First-principles data

BaSrTiSnO6 (space group I-4), (100) surface, 8.5 Å film by DFT-PBEsol => valence band maximum below the vacuum level 6.05 eV
Ba2AgAuBi2 intermetallic (space group No. 187), Pb-on-Au substitution (Pb_Au), site fraction 1/4 by DFT (LDA) (remark: doubtful) => substitution energy 1.51 eV
magnesium monoxide by DFT-PBEsol => ΔH_f -2.79 eV/atom [lab value: formation enthalpy -600 kJ/mol (powder, tabulated experimental enthalpy)]
titanium tantalum silicide (TiTaSi4) (space group No. 51) by PET-OMat-S (machine-learned potential) => ΔH_f -0.42 eV/atom
cubic dimagnesium stannide, (111) slab, t_film = 15.7 Å by DFT-PBE => calculated smallest direct gap 0.834 eV [lab value: bulk Mg2Sn (Fm-3m): smallest direct gap 1.2 eV]
NbW intermetallic (space group No. 65), (010) slab, t_film = 4.5 Å by DFT-PBE (remark: doubtful: it includes the strain energy of another functional's geometry) => surface energy 2.63 J/m2
In2Al2PAs3 (space group No. 8), (010) slab, t_film = 4.1 Å by DFT (LDA) => valence band maximum below the vacuum level 5.64 eV
Fe2CoNi intermetallic (space group No. 44), (100) slab, t_film = 6.2 Å by PET-OMat-S (machine-learned potential) => surface energy 2.33 J/m2
lithium iodide (space group No. 225) by DFT-PBE => V/N 27.2 Å³ per atom [lab value: volume 27.00 Å³/atom (diffraction)]
platinum palladium silicide (PtPdSi2) (space group No. 31) by DFT-PBE => unit-cell parameter a 3.580 angstrom, b lattice parameter 5.620 angstrom, length of lattice vector c 6.049 angstrom
monoclinic zirconium(IV) oxide (space group No. 14) by DFT-r2SCAN => calculated largest eigenvalue gap in the neighborhood of the Fermi level 4.132 eV, calculated energy of the lowest unoccupied state relative to the highest occupied state 4.132 eV [lab value: band gap 5.83 eV (monoclinic, direct)]
Cs2BiSbO4 (space group No. 5), N-on-O substitution (N_O) (next to 1 Sb), 25% N-doped by DFT-HSE06 => calculated largest eigenvalue gap in the neighborhood of the Fermi level 1.392 eV, calculated energy of the lowest unoccupied state relative to the highest occupied state 1.072 eV, net spin magnetic moment per cell 1 μ_B, largest single-site spin moment (m_max) 0.351 μ_B
silver antimony disulfide (space group No. 15) by PBEsol+D3 => calculated band-gap energy 0.00 eV [lab value: AgSbS2 (miargyrite, monoclinic, Cc): band gap 1.72 eV (powder, diffuse reflectance spectroscopy)]
Ta2VCo6Ni3 intermetallic (space group No. 160) by WC (remark: doubtful: it includes the strain energy of another functional's geometry) => mixing energy relative to VCo2Ni and TaCo2Ni in the R-3m structure 15.07 meV/atom
gold scandium oxide (AuScO2) (space group No. 166), Sn-on-Sc substitution (Sn_Sc), site fraction 1/7 by DFT-PBEsol => calculated largest eigenvalue gap in the neighborhood of the Fermi level 0.899 eV, calculated energy of the lowest unoccupied state relative to the highest occupied state 0.000 eV
Hg3PbS4 (space group Pm-3m) by PET-OMat-S (machine-learned potential) => bulk modulus 62 GPa
aluminium arsenide, (110) slab, t_film = 16.2 Å by LAK => CBM depth below vacuum 4.06 eV [lab value: AlAs (zincblende, F-43m): electron affinity 3.51 eV (298 K)]
IrSi (space group P213) by DFT-r2SCAN => unit-cell parameter a 4.740 angstrom, density 13.74 g/cc, mean NN distance 2.469 angstrom, minimum atomic pair distance r_min 2.469 angstrom [lab value: IrSi (MnP type, Pnma): density 13.067 g/cm³ (X-ray density)]
InGaAlN3 (space group P3m1), (11-20) surface, 4.9 Å film by DFT (LDA) => CBM depth below vacuum 4.79 eV
MgZnSe2 (space group R3m), (11-20) surface, 8.2 Å film by DFT-PBEsol => surface energy 0.43 J/m2
2H-tantalum disulphide by PBE+D3(BJ) => unit-cell parameter a 3.301 angstrom, length of lattice vector c 11.71 angstrom, density 7.364 g/cc, mean NN distance 2.468 angstrom, mean layer spacing 5.858 angstrom [lab value: a = 3.314 Å (hexagonal), density 6.86 g/cm³ (hexagonal)]
Ag4Br3Cl (space group No. 221) by DFT-PBEsol => highest Γ-point phonon frequency of the simulation cell 145.4 1/cm, mixing energy relative to AgCl and AgBr in the Fm-3m structure 4.236 meV/atom
mercury zinc sulfide (HgZnS2) (space group No. 186), Cl-on-S substitution (Cl_S) (next to 1 Hg and 3 Zn), site fraction 1/16 by DFT-PBEsol => substitution energy 0.61 eV
LiHg3 intermetallic, (0001)-oriented slab, about 7 Å thick, with copper in place of the outermost mercury by AM05 => calculated band-gap energy 0.00 eV